Benchmark for NaBF4 (Cmcm)

Formation energy. Calculations give -2.951 eV/atom with PBE. Experiment gives -1844 kJ/mol, or -3.185 eV/atom (formation enthalpy) and -1845 kJ/mol, or -3.187 eV/atom (formation enthalpy, 298 K, Kubaschewski's thermochemical tables).

Volume. Calculations give 13.86 Å³/atom with PBE. Measurements give 12.11 Å³/atom (diffraction).

Density. Calculations give 2.19 g/cm³ with PBE. Experiment gives 2.49 g/cm³ (ferruccite, observed) and 2.5 g/cm³ (ferruccite, given as specific gravity).